Calculated properties

GeSc2Te4(100) (space group I-4m2), film thickness 14.6 Å / HSE / calculated smallest direct gap 1.145 eV
Fr5AuBr4(100) (space group I4/mmm), film thickness 5.2 Å / HISS / calculated smallest direct gap 3.837 eV
AlN(110) (space group P42/mnm), film thickness 5.6 Å / GGA-PBEsol / calculated smallest direct gap 1.970 eV [observed: AlN (F-43m): smallest direct gap = 5.93 eV (film, spectroscopic ellipsometry)]
CuPdBiSe3 (space group P212121) / EV93 / calculated smallest direct gap 0.520 eV
Cd2SeTe(110) (space group I-42d), film thickness 4.4 Å / HSEsol / calculated smallest direct gap 2.703 eV
MgPb2SnSe4 (space group C2/m) / HSE / calculated smallest direct gap 0.972 eV
LaCu2InO4(11-20) (space group P-3m1), film thickness 3.6 Å / HSE12s+SOC / calculated smallest direct gap 2.603 eV
Sc2Se3(010) (space group Fddd), film thickness 5.4 Å / HSE / calculated smallest direct gap 2.309 eV [observed: bulk Sc2Se3 (Fddd): band gap = 2.13 eV]
HgZn2Te3(010) (space group Imm2), film thickness 13.2 Å / HSE / calculated smallest direct gap 1.747 eV
Ge2Si (space group P21), (100) surface, 11.7 Å film, hydrogen-capped / DFT-LDA / calculated smallest direct gap 1.142 eV
Tl2PtCl5Br(100) (space group I4mm), film thickness 6.9 Å / HSE / calculated smallest direct gap 3.044 eV
NaAgC2 (space group P4/mmm), (110) surface, 10.5 Å film / r²SCAN / calculated smallest direct gap 2.243 eV